Computed values

1. Al2Ru4NbTi (space group R-3m), neutral antisite Nb on the Al sublattice, 32-atom host supercell, chemical potentials taken from the elemental phases: DFT-PBEsol formation energy 0.49 eV
2. BeGeAs2 (space group R3m), (11-20) surface, 9.7 Å film: DFT-PBEsol electron affinity 4.84 eV
3. SnGeH, sheet, F substituted for the outermost H atoms: DFT (LDA) electron affinity 7.10 eV
4. TaRuO4 (space group Cmmm): DFT-PBE density of states within about 0.4 eV of the Fermi level 0.623 states/eV per atom
5. MoGeSi (space group I4mm), Al substituting for Si, 1 in 9: DFT-PBEsol (remark: doubtful) density of states within about 0.4 eV of the Fermi level 0.203 states/eV per atom
6. ordered ZnS0.4Se0.6 (space group I-4m2): DFT-PBE calculated band gap 1.41 eV [observed: ZnS0.4Se0.6 (alloy, F-43m): band gap 2.83 eV (film, optical transmittance)]
7. PdRb2Cl4 (space group P4/mmm): revTPSS calculated band gap 1.89 eV
8. Ge2Si (space group P3m1), Al atom occupying a Si lattice site (site 1 of 2), in-plane biaxial strain of +4.5%, (0001) orientation (pseudocubic {111}), 1-in-8 substitution: DFT-PBEsol substitution energy 0.32 eV
9. (1 1 1) fluorite-type CoSi2 surface (space group Fm-3m), 15.3 Å thick film: DFT-PBEsol surface energy 1.73 J/m2
10. ordered Zn0.5Cd0.5Ga0.5Al1.5O4 (space group R3m), neutral O-site vacancy (next to 3 Al and 1 Zn), periodic cell with 28 atoms: HSE06@PBE calculated widest gap near the Fermi level 2.438 eV, calculated gap between filled and empty levels 2.438 eV
11. (11-20) Si2CGe surface (space group R3m), 3.5 Å thick film: DFT-PBEsol ionization potential 5.06 eV
12. AlGaO3 (space group Cm), N atom occupying an O lattice site (next to 3 Ga), 16.7% N doping: DFT-PBEsol net spin moment of the cell 1 μB, largest spin moment on one atom 0.548 μB
13. In3P2Sb (space group I-4m2): PET-OMAD-S (machine-learned potential) shear modulus (Hill average) 23.26 GPa, Young's modulus (Hill average) 61.04 GPa, Poisson's ratio (Hill average) 0.312, longitudinal speed of sound in a polycrystal 4.056 km/s, transverse speed of sound in a polycrystal 2.119 km/s, elastic Debye temperature 231.8 K
14. spinel Cr2CdSe4: LDA (VWN) largest spin moment on one atom 2.820 μB
15. (1 1 1) cuprite-type Ag2O surface, 8.0 Å thick film: DFT (LDA) ionization potential 5.40 eV
16. Nb2CN (space group P-6m2): DFT-PBEsol calculated band gap 0.00 eV
17. (1 1 0) zinc-blende SnC surface, 5.3 Å thick hydrogen-passivated film: DFT-PBEsol ionization potential 4.68 eV
18. AlSb (space group F-43m), (110) surface, 10.9 Å film: DFT-PBE calculated smallest direct gap 1.169 eV [observed: bulk AlSb (zincblende, F-43m): smallest direct gap 2.3 eV (0 K, at zone centre)]
19. (0 0 1) In surface (space group I-43d), 7.3 Å thick film: DFT-r2SCAN mean distance to the nearest neighbour 3.132 Å, distance between the film's outermost nuclei 5.603 Å, shortest distance between two atoms 2.984 Å
20. (11-20) ordered In0.2Ga0.8As surface (space group R3m), 4.1 Å thick film: DFT (LDA) ionization potential 5.27 eV
21. (11-20) AgCo surface (space group P-6m2), 8.0 Å thick film: DFT-PBEsol surface energy 1.20 J/m2
22. (1 0 0) ordered Ta0.5Nb0.5P surface (space group Imm2), 6.6 Å thick film: DFT-HSE06 work function 4.84 eV
23. NbSiC2 (space group R3m), B substituting for Si, 1 in 7: DFT-PBE density of states within about 0.4 eV of the Fermi level 0.384 states/eV per atom
24. (3 1 1) cubic SrF2 surface (space group Fm-3m), 10.4 Å thick film: WC (remark: doubtful: it includes the strain energy of another functional's geometry) surface energy 0.87 J/m2 [observed: SrF2 (fluorite, Fm-3m): surface energy 0.356 J/m² (controlled cleavage)]